Calculated properties

Calculations on Cs2ScI5 in P4/mmm with PET-OMAD-S (machine-learned potential) yield a mean atomic volume of 47.3 A^3/atom.
With MACE-MPA-0 (machine-learned potential), we obtain for KRb2Ag3O6 in C2/m (C2/m order with 33% unlike pairs) a mean atomic volume of 18.0 A^3/atom.
Calculations on PbGe₃Si₁₄C₂ in Pm, No. 6 with DFT-PBEsol yield a mean atomic volume of 19.3 A^3/atom.
In the lab, unstrained ZnO (P63mc) shows a volume of 11.90 Å³/atom (293 K, diffraction). Calculations on zinc(II) oxide in R3m, No. 160 ((10-10) in-plane biaxial strain of -2%) with DFT-r2SCAN yield a mean atomic volume of 11.7 A^3/atom.
With DFT-r2SCAN, we obtain for MnNi₂As in P4/mmm, No. 123 ((001) in-plane biaxial strain of -1.6%) a mean atomic volume of 12.0 A^3/atom.
With PET-MAD-S 1.6 (machine-learned potential), we obtain for Ca3Au2Zn2Sb4 in P-3m1 (+2.4% biaxial strain in the (0001) plane) a mean atomic volume of 26.7 A^3/atom.
With DFT-HSE06, we obtain for Ba2AgIn4Al3 in P-4m2 a mean atomic volume of 26.7 A^3/atom.
With LAK, we obtain for YIrP in P-6m2, No. 187 a mean atomic volume of 19.2 A^3/atom.
With DFT-PBEsol, we obtain for B₄NP₂As in P3m1, No. 156 a mean atomic volume of 10.7 A^3/atom.
With PET-OMat-S (machine-learned potential), we obtain for ScTi₄Tl₅ in P4/mmm, No. 123 a mean atomic volume of 20.8 A^3/atom.
Calculations on In2GaPSb2 in I-4m2 with DFT-r2SCAN yield a mean atomic volume of 29.8 A^3/atom.
In the lab, FeCo2Ga (Fm-3m) shows a volume of 11.80 Å³/atom (diffraction). Calculations on FeCo₂Ga in P4/mmm, No. 123 with PET-OMat-S (machine-learned potential) yield a mean atomic volume of 11.7 A^3/atom.